Simulation summary

Al5N2P2As in Imm2, #44 by r²SCAN+D4 -> V/N 15.9 Å3/atom
B2 AuMg in Pm-3m, #221, biaxially strained by +0.75% in the (001) plane by r²SCAN -> V/N 17.6 Å3/atom [observed: unstrained AuMg (Pm-3m): volume = 17.31 Å³/atom (diffraction)]
iron zinc telluride (FeZn3Te4) in P-42m, #111 by PET-OMat-S (machine-learned potential) -> V/N 29.4 Å3/atom
Al4PAsSb2 in Pmm2, #25 by PBEsol+D4+SOC -> V/N 24.7 Å3/atom
YNbO4 in P2/c, +1.2% uniaxial strain along [100] by HISS -> V/N 12.1 Å3/atom [observed: unstrained YNbO4 (C2/c): volume = 12.22 Å³/atom (diffraction)]
cadmium phosphide (CdP2) in P-3m1, #164 by r²SCAN+rVV10 -> V/N 21.7 Å3/atom [observed: CdP2 (Pna21): volume = 23.07 Å³/atom (diffraction)]
V2Rh3 intermetallic in Immm, #71, under an applied pressure of 8 GPa by GGA-PBEsol -> V/N 12.9 Å3/atom
IrRh3 in Cmmm by vdW-DF3-opt2 -> V/N 13.9 Å3/atom
In2SeS in R3m by MACE-MPA-0 (machine-learned potential) -> V/N 26.1 Å3/atom
Mg7Sn intermetallic in P-6m2, #187 by BEEF-vdW -> V/N 23.1 Å3/atom
hafnium oxide (HfO2) in P42/nmc, #137, uniaxial [001] strain of +4.5% by GGA-PBEsol -> V/N 11.2 Å3/atom [observed: unstrained HfO2 (P21/c): volume = 11.53 Å³/atom (diffraction)]
Ga5N2As3 in R3m, #160, under an applied pressure of 3 GPa by r²SCAN+D3(BJ)-ATM -> V/N 17.2 Å3/atom
cadmium lead sulfide (Cd3PbS4) in Pm-3m, #221 by r²SCAN -> V/N 21.9 Å3/atom
potassium thallium indium chloride (K2Tl3InCl6) in C2, #5 by PET-OMAD-S (machine-learned potential) -> V/N 31.1 Å3/atom
manganese iron oxide (MnFeO2) in P4/mmm, #123 by rVV10 -> V/N 11.7 Å3/atom
CsRbH2Te2 in Pm, #6 by GGA-PBEsol -> V/N 35.5 Å3/atom
Ga3Al2N4P in R3m, #160, biaxially strained by -1% in the (10-10) plane by r²SCAN -> V/N 12.3 Å3/atom
HgSnBi2 in I-42d by PET-OMAD-S (machine-learned potential) -> V/N 37.6 Å3/atom
zinc gallium aluminum oxide (ZnGaAlO4) in I-4, #82 by HSE -> V/N 12.5 Å3/atom
yttrium copper manganese germanide (YCuMnGe2) in I-4m2, #119, uniaxial [110] strain of +0.75% by GGA-PBEsol -> V/N 16.7 Å3/atom
SrPt4Ag intermetallic in F-43m, #216 by r²SCAN -> V/N 18.5 Å3/atom
rubidium lithium zinc sulfide (RbLiZnS2) in C2/c, #15 by OFR2 -> V/N 21.7 Å3/atom
CsMgH3 in R-3m by GGA-PBEsol -> V/N 16.0 Å3/atom
Na2AgTlCl6 in R3 by LDA -> V/N 23.3 Å3/atom